DFT results

We ran GW (G0W0@PBE) on ordered ZnS0.5Se0.5 (R3m) and found that its computed minimum direct band gap is 2.608 eV. We ran LDA on ordered W0.5Mo0.5Se2 (P-3m1) and found that its average electron effective mass is 0.56 m₀. When Sr6V5O15 (P1) is calculated with r2SCAN, the total magnetic moment per atom is 0.27 μB/atom. We ran PBEsol on ordered CdSe0.4Te0.6 (I-4m2) (applied [110]–[001] shear of +1.2%) and found that its average nearest-neighbor distance is 2.714 Å, its distance from tellurium to the closest atom in its first coordination shell is 2.788 Å and its maximum first-shell Te–neighbour separation r_max is 2.796 Å. We ran PET-OMAD-S (machine-learned potential) on ordered NbAs0.5P0.5 (Cm) and found that its Voigt–Reuss–Hill shear modulus is 85.39 GPa and its aggregate Young's modulus Y (VRH) is 218.8 GPa. We ran GLLB-SC on Nb2SnO6 (P-3m1) (at 6 GPa) (remark: doubtful) and found that its average electron effective mass is 2.14 m₀. We ran r2SCAN on diamond (C) (under biaxial strain of -1.5% in the (111) plane) and found that its computed minimum direct band gap is 5.552 eV. Experiment gives unstrained C (diamond, Fd-3m) a smallest direct gap of 7.02 eV (single crystal, 295 K, type IIb, optical). When MoMn5Ir2 (Amm2) (+1.6% biaxial strain in the (010) plane, other dimensions held) is calculated with PBEsol, the average nearest-neighbor distance is 2.484 Å, the distance from manganese to the closest atom in its first coordination shell is 2.442 Å and the maximum first-shell Mn–neighbour separation r_max is 2.822 Å. When Sc2InGaSe6 (P-3m1) is calculated with AM05, the atomic volume is 25.9 Å³ per atom. When Sc2GaN3 (C2/m) is calculated with PBE, the ρ_calc is 5.076 g/cc, the average nearest-neighbor distance is 2.189 Å, the cell length a is 16.18 Å, the unit cell dimension b is 3.142 Å, the c is 5.456 Å and the conventional-cell β is 108.0 °. When La3TiAl2O9 (P4/mmm) is calculated with PBEsol (remark: doubtful), the total magnetic moment per atom is 0.04 μB/atom. We ran PBE on V3Mn3B (Fd-3m) and found that its total magnetic moment per atom is 0.28 μB/atom. We ran LDA (VWN) on TlSe-type TlInS2 and found that its computed minimum direct band gap is 0.730 eV. Measurements on TlInS2 (monoclinic layered, C2/c) find a smallest direct gap of 2.28 eV (300 K, optical measurements). When Cr2WMoN4 (P3m1) (under biaxial strain of -2% in the (0001) plane) is calculated with r2SCAN, the near-Fermi-level density of states (DOS, window half-width ≈ 0.2 eV) is 0.493 states/eV per atom. When Ge2SbGaS5 (P3m1) is calculated with rev-vdW-DF2 (remark: doubtful: the gap is so narrow that the bands may be inverted), the average electron effective mass is 0.27 m₀. We ran r2SCAN on K2RhF6 (P-3m1) and found that its maximum spin magnetic moment on a single atom is 0.588 Bohr magnetons. We ran PBEsol on LaRu2Ge2 (I4/mmm) and found that its ρ_calc is 8.813 g/cc, its average nearest-neighbor distance is 2.603 Å, its cell length a is 4.270 Å, its c is 10.05 Å and its mean bond length between the La site and its 18 nearest neighbours is 3.344 Å. In the lab, it shows a = 4.314, c = 10.129 Å (polycrystal, X-ray diffraction). When W3VS4Se4 (P-6m2) is calculated with PBE+D3(BJ), the ρ_calc is 7.911 g/cc, the average nearest-neighbor distance is 2.457 Å, the cell length a is 3.216 Å, the c is 24.52 Å and the mean bond length between the V site and its 6 nearest neighbours is 2.360 Å. When SnZnTe2 (R-3m) (at 3 GPa) is calculated with PBEsol, the atomic volume is 25.0 Å³ per atom. We ran PBEsol on Fe2CoNi (Cmmm) and found that its mean Fermi speed is 3.025 10⁵ m/s and its maximum spin magnetic moment on a single atom is 2.580 Bohr magnetons. We ran rev-vdW-DF2 on ordered W0.25Mo0.75Se2 (Pmm2) (under biaxial strain of -1.2% in the (010) plane) and found that its strain energy E_s is 4.312 meV atom⁻¹ and its mean in-plane stress σ_∥ (positive = tensile) is -2.690 GPa. We ran PBEsol on TaNbCN (R3m) and found that its in-plane ρ_0 × λ (⊥ c) is 6.786 10⁻¹⁶ Ω m² and its (ρλ)_c is 17.56 10⁻¹⁶ Ω m². We ran PET-OMat-S (machine-learned potential) on Fe2CoPt (R3m) (remark: without LO-TO splitting) and found that its highest phonon wavenumber at q = 0 (without LO–TO splitting) is 262 1/cm. When PbSnO2 (P4mm) (+1% uniaxial deformation along [001]) is calculated with PBE+D3(BJ), the cell length a is 3.914 Å, the c is 4.907 Å, the ρ_calc is 7.905 g/cc, the average nearest-neighbor distance is 2.256 Å, the distance from tin to the closest atom in its first coordination shell is 2.221 Å and the maximum first-shell Sn–neighbour separation r_max is 2.221 Å.